First-principles data

[r2SCAN] monoclinic ordered Sn0.625Ge0.375 [#8], Cm ordered phase, 38% dissimilar pairs: atomic volume = 30.4 Å³ per atom
[MEAM (force field)] trigonal Ni2Al [#164], +1% isotropic strain within the (11-20) plane (remark: doubtful: this method may have relaxed the cell to another structure than the given one): atomic volume = 11.7 Å³ per atom
[GFN1-xTB (tight binding)] trigonal LiMo3Se6 [#164] (remark: doubtful: it relaxed to a cell whose proportions differ from the given one's by over 8%): atomic volume = 18.6 Å³ per atom
[r2SCAN] tetragonal GeY2Te4 [#119]: atomic volume = 32.5 Å³ per atom
[PET-MAD-S 1.6 (machine-learned potential)] cubic La4SbBi3 [#221]: atomic volume = 36.4 Å³ per atom
[PBEsol] damiaoite (PtIn2): atomic volume = 21.6 Å³ per atom [observed: volume = 21.37 Å³/atom (diffraction)]
[PBEsol] rhombohedral KScO2 [#166], -1.5% strain applied along the [1-100] axis: atomic volume = 13.4 Å³ per atom
[SevenNet-0 (machine-learned potential)] monoclinic CdAl2Se2Te2 [#5], +1.5% isotropic strain within the (001) plane: atomic volume = 30.3 Å³ per atom
[GFN1-xTB (tight binding)] monoclinic ZrS2 [#14], +2.4% isotropic strain within the (001) plane: atomic volume = 21.4 Å³ per atom
[r2SCAN] orthorhombic GeSb2Se2Te2 [#44]: atomic volume = 30.1 Å³ per atom
[r2SCAN] monoclinic NiCu [#12]: atomic volume = 10.9 Å³ per atom
[PET-MAD-S 1.6 (machine-learned potential)] tetragonal SrCdF4 [#123]: atomic volume = 14.5 Å³ per atom
[LDA] WMoO4 [P-6m2], +1% uniaxial strain along [1-100]: atomic volume = 10.8 Å³ per atom
[AM05] orthorhombic Cu2Zn3O5 [#44] (remark: doubtful): atomic volume = 11.6 Å³ per atom
[PBEsol] monoclinic NiAu [#12], -3% isotropic strain within the (100) plane: atomic volume = 13.3 Å³ per atom
[CHGNet 0.3.0 (machine-learned potential)] CuPt-ordered GaAlAs2 [R3m], -1.5% uniaxial strain along [0001]: atomic volume = 23.5 Å³ per atom
[PBEsol] monoclinic In2Ga2PSbAs2 [#5]: atomic volume = 26.1 Å³ per atom
[GFN1-xTB (tight binding)] tetragonal WSe3 [#113] (remark: doubtful: it relaxed to a cell whose proportions differ from the given one's by over 8%): atomic volume = 32.9 Å³ per atom
[PBE+D3(BJ)] trigonal WMoS2Se2 [#156]: atomic volume = 18.5 Å³ per atom
[SevenNet-0 (machine-learned potential)] rhombohedral LaBiAl2O6 [#155], external pressure of 8 GPa: atomic volume = 10.6 Å³ per atom
[PBE] Ba2SrTi3O9 [Cmmm], -3.6% uniaxial strain along [010]: atomic volume = 12.5 Å³ per atom
[PBE] monoclinic Hf2CN [#12]: atomic volume = 12.2 Å³ per atom
[PBEsol] K2NiF4-type Sr2TiO4: atomic volume = 13.4 Å³ per atom [observed: volume = 13.58 Å³/atom (diffraction)]
[PET-MAD-S 1.6 (machine-learned potential)] β-Si3N4: atomic volume = 10.4 Å³ per atom [observed: volume = 10.40 Å³/atom (295 K, diffraction)]